Simulation summary

## lutetium copper silicide LuCuSi (#186), biaxial ε$_{∥}$ = +2%, (0001) plane
WC results
volume: 17 Å³/atom
measured: unstrained LuCuSi (P63/mmc): volume = 17.33 Å³/atom (diffraction)

## K$_{2}$Sn$_{2}$PSb (#156)
MS2 results
volume: 33 Å³/atom

## 1T-TiTe2 (P-3m1), +0.5% uniaxial strain along [1-100]
rVV10 results
volume: 28 Å³/atom
measured: unstrained TiTe2 (P-3m1): volume = 26.76 Å³/atom (diffraction)

## scandium copper selenide ScCuSe$_{2}$ (#12)
LDA results
remark: doubtful: it includes the strain energy of another functional's geometry
energy of formation: -1.1 eV/atom

## strontium cadmium bismuth fluoride SrCdBiF (#129), uniaxial strain ε = +1% along [110]
r2SCAN+D3(BJ)-ATM results
theoretical smallest direct gap: 0.912 eV

## nitrosyl chloride (#14), P = 2 GPa
rVV10 results
lowest optical phonon at the zone centre (negative if imaginary): 26.85 cm⁻¹

## scandium thallium indium telluride Sc$_{3}$Tl$_{2}$InTe$_{6}$ (#12)
PBEsol results
energy of formation: -0.9 eV/atom

## SnSi3CGe3 (R3m)
MACE-MPA-0 (machine-learned potential) results
elastic constant C44: 29.85 GPa
Poisson's ratio (Hill average): 0.305
Vickers hardness (empirical estimate): 5.337 GPa
longitudinal speed of sound in a polycrystal: 5.340 km/s
transverse speed of sound in a polycrystal: 2.831 km/s
elastic Debye temperature: 344.9 K

## In$_{5}$NP$_{4}$ (#44)
PET-MAD-S 1.6 (machine-learned potential) results
lowest optical phonon at the zone centre (negative if imaginary): 55.28 cm⁻¹

## Ba$_{2}$GeS$_{4}$ (#40)
PBEsol results
static permittivity: 12

## Ni5PdSn2 (I4/mmm)
PET-OMAD-S (machine-learned potential) results
shear modulus (Hill average): 79.02 GPa
Young's modulus (Hill average): 206.7 GPa
highest zone-centre vibration of the computed cell: 273.3 cm⁻¹
energy of mixing from Pd3Sn and Ni3Sn in the Pm-3m structure: 33.76 meV/atom
Poisson's ratio (Hill average): 0.308
longitudinal speed of sound in a polycrystal: 5.295 km/s

## Cu2B2S3Se (C2), +2% biaxial strain in the (001) plane
PET-OMat-S (machine-learned potential) results
volume: 15 Å³/atom